At the PET-MAD-S 1.6 (machine-learned potential) level, In2NP (P-4m2) shows an elastic tensor component C44 of 43.99 GPa, a Hill-averaged Poisson ratio of 0.325, a Vickers hardness predicted by an empirical model of 5.461 GPa, a polycrystalline P-wave velocity of 4.971 km/s, a shear sound speed (polycrystalline) of 2.529 km/s and a Debye temperature ΘD from the average sound velocity of 310.0 K.
At the DFT-PBEsol level, CoFeMn2 (P4/mmm) ([001] axis strained uniaxially by +2%) shows a V/N of 10.9 Å³ per atom.
According to DFT-PBEsol, Zr5C2N3 (R-3m) (at 8 GPa) has a lattice constant a of 3.226 Å, a unit cell dimension c of 39.45 Å, a ρ_calc of 7.318 g/cm^3, a ⟨dNN⟩ of 2.270 Å and an average distance from the Zr site to its 6 nearest neighbors of 2.280 Å.
At the DFT (LDA) level, Re3Mo (P6_3/mmc) (remark: doubtful: it includes the strain energy of another functional's geometry) shows a heat of formation of 0.13 eV/atom.
At the DFT-PBEsol level, CV2 (P-3m1) shows a bulk modulus K of 236 GPa.
At the DFT (LDA) level, rock-salt zinc monoxide ((001) plane strained biaxially by +0.5%) shows a V/N of 9.4 Å³ per atom. As measured, unstrained ZnO (P63mc) has a volume of 11.90 Å³/atom (293 K, diffraction).
According to PET-OMAD-S (machine-learned potential), WC-type MoN (P-6m2) (remark: doubtful: it includes the strain energy of another functional's geometry) has a heat of formation of -0.53 eV/atom. When MoN (phase not stated) is measured, the formation enthalpy is -70 kJ/mol.
According to GFN1-xTB (tight binding), AlB3N4 (Imm2) (at 2 GPa) (remark: doubtful: it relaxed to a cell whose proportions differ from the given one's by over 8%) has a theoretical direct band gap of 1.295 eV.
According to MACE-MPA-0 (machine-learned potential), MoTiSr2S6 (I4/m) (remark: without LO-TO splitting) has a top zone-centre optical mode of 375 cm^-1.
According to DFT-PBE, Al3NiRhCo (P3m1) has a N(E) within ~0.2 eV of EF of 0.636 states/eV per atom, a spin polarization near EF of -2.70 % and a maximum site-projected spin moment of 0.341 Bohr magnetons.
At the GW (G0W0 from PBEsol) level, thallium gallium ditelluride (I4/mcm) ([001] axis strained uniaxially by -4.5%) shows a theoretical direct band gap of 0.705 eV.
According to DFT-PBE, HfTaN2 (P-6m2) (+1% uniaxial strain along [0001]) has a V/N of 11.1 Å³ per atom.
At the DFT-PBEsol level, InYBa2Se5 (Cmc2_1) ((001) plane strained biaxially by -0.5%) shows a V/N of 28.7 Å³ per atom. Experiment gives unstrained InYBa2Se5 (Cmc21) a volume of 29.37 Å³/atom (153 K, diffraction).
According to rSCAN, AlCr2As (P2_1) ((100) plane strained biaxially by -1.5%) (remark: doubtful) has a net spin moment of 0.07 μB/atom.
According to WC, Cu2ScLiO4 (P4/mmm) has a N(E) within ~0.2 eV of EF of 0.205 states/eV per atom.
According to DFT-PBE, Al2Sc2InYN6 (C2) has a V/N of 11.4 Å³ per atom.
At the DFT-PBEsol level, ZrY2Ba (P-6m2) ([1-100] axis strained uniaxially by +0.5%) shows a theoretical E_gap of 0.00 eV.
According to DFT-PBE, PbSiGe2 (P-4m2) (keeping the SnSiGe2 lattice) has a theoretical E_gap of 0.00 eV.
At the RPBE level, a 2D slab of TaWTe4 (strained +1.5% along both in-plane axes) shows a N(E) within ~0.2 eV of EF of 0.372 states/eV per atom.
According to DFT-PBEsol, L10 PtPd has a V/N of 14.7 Å³ per atom.
At the EAM (force field) level, Ni3Co2Fe2 (I4mm) shows a V/N of 11.2 Å³ per atom.
According to DFT-PBE, Hf3Si3N8 (R3) has a lattice constant a of 9.251 Å, a unit cell dimension c of 6.713 Å, a ρ_calc of 7.327 g/cm^3 and a ⟨dNN⟩ of 1.808 Å.
According to DFT-PBEsol, NaCl-type lanthanum monoarsenide has a lattice constant a of 6.111 Å, a ρ_calc of 6.225 g/cm^3 and a ⟨dNN⟩ of 3.055 Å. Experimentally, it has a = 6.13 Å (NaCl type (B1)).
At the PBE+D3(BJ) level, GaSbP2 (P-4m2) (keeping the GaAlP2 lattice) (remark: without LO-TO splitting) shows a top zone-centre optical mode of 397 cm^-1.
According to DFT (r2SCAN), α′-CoFe (remark: doubtful) has a ⟨vF⟩ of 5.713 10⁵ m/s.
According to PBE+D3(BJ), SbGaSe2Te (R3m) has a V/N of 25.6 Å³ per atom.
According to MACE-MPA-0 (machine-learned potential), MoWSi4 (C2/m) ((001) plane strained biaxially by +0.75%) has a V/N of 13.7 Å³ per atom.
According to DFT-PBE, Ga4PAs2Sb (Cm) has a V/N of 24.7 Å³ per atom.
At the PET-MAD-S 1.6 (machine-learned potential) level, InAlAg2Te4 (I-4) (remark: without LO-TO splitting) shows a top zone-centre optical mode of 293 cm^-1.
At the PBEsol+D3 level, ZnCdSSe (P3m1) ((0001) plane strained biaxially by +0.75%) shows a hole effective mass (harmonic mean over directions) of 0.288 m_e.
According to DFT-PBEsol, Sn2GeSi3N8 (Pm) (+0.5% biaxial strain in the (001) plane) has a lattice constant a of 8.073 Å, a cell length b of 3.100 Å, a unit cell dimension c of 8.096 Å, a ρ_calc of 4.735 g/cm^3, a ⟨dNN⟩ of 1.792 Å and a shortest Si nearest-neighbour distance of 1.724 Å.
According to DFT (r2SCAN), TaNb3O8 (C222) ((100) plane strained biaxially by +1%) (remark: doubtful) has a N(E) within ~0.4 eV of EF of 0.194 states/eV per atom.